Computed values

crystal; symmetry; theory; volume [Å³ per atom]; experiment
Sc5GeS5; C2/m; PET-OMat-S (machine-learned potential); 20.0; -
Hf4Co2CuRh; P4/mmm; DFT-r2SCAN; 16.4; -
VCo; Pm-3m; DFT-r2SCAN; 12.1; -
orthorhombic VIr; -; DFT-r2SCAN; 13.6; volume = 13.67 Å³/atom (diffraction)
Ag6Cu; R-3m; EAM (force field); 16.4; -
Au5Ag2Cu; I4/mmm; EAM (force field); 16.3; -
Ru2IrCo; P-6m2; DFT-PBEsol; 12.8; -
Mn4RhCo3; I4/mmm; r²SCAN+rVV10; 12.0; -